Calculated properties

When the (1 0 2) surface plane of MgCdZn2Se4 (I-42m) is calculated with r2SCAN meta-GGA, the surface formation energy is 0.43 J m-2.

When the (210) surface of Pb3CdSe4 (Pm-3m) is calculated with r2SCAN+rVV10, the surface formation energy is 0.43 J m-2.

When YMgCu4 (F-43m) is calculated with r2SCAN meta-GGA, the volumetric mass density is 6.62 g/cm^3, the energy relative to competing phases is -33 meV atom⁻¹, the cohesive energy (E_coh) is 3.79 eV atom⁻¹ and the density of states at the Fermi energy is 0.39 per eV per atom.

When the (1 0 1) surface plane of TiTaSi (Fddd) is calculated with r2SCAN meta-GGA, the workfunction is 4.40 eV.

Experimentally, MoAlB (Cmcm) has a bulk modulus of 232.9 GPa (layered orthorhombic MoAlB, ceramic, 300 K, resonant ultrasound spectroscopy). We ran DFT (PBEsol) on MoAlB MAB phase and found that its compression modulus is 222 GPa.

When Cu2ZnSiSe3S (Cm) is calculated with the RPA on the bulk modulus (on r2SCAN's orbitals), the random phase approximation (RPA) bulk modulus B is 75.2 GPa.

When Fe3NiN (Pm-3m) is calculated with r2SCAN+DMFT at 600 K with a fixed double counting, paramagnetic, the DMFT gap in the paramagnetic phase is 0.0 eV and the largest unscreened (instantaneous) local moment along one axis within DMFT is 2.21 μB.

When the (01-12) surface plane of CaAl2As2O7 (R32) is calculated with r2SCAN meta-GGA, the surface formation energy is 0.96 J m-2.